First-principles data

Calculations on greenockite (CdS) (+1% uniaxial strain parallel to [0001]) with Stillinger-Weber (force field) yield a V/N of 25.0 Å^3/atom. In the lab, unstrained CdS (P63mc) shows a volume of 25.12 Å³/atom (diffraction). With HSE12s, we obtain for tetragonal In2Pd (I4/mcm) (remark: doubtful) an average DOS within approximately ±0.2 eV of the Fermi level of 0.331 states/eV per atom.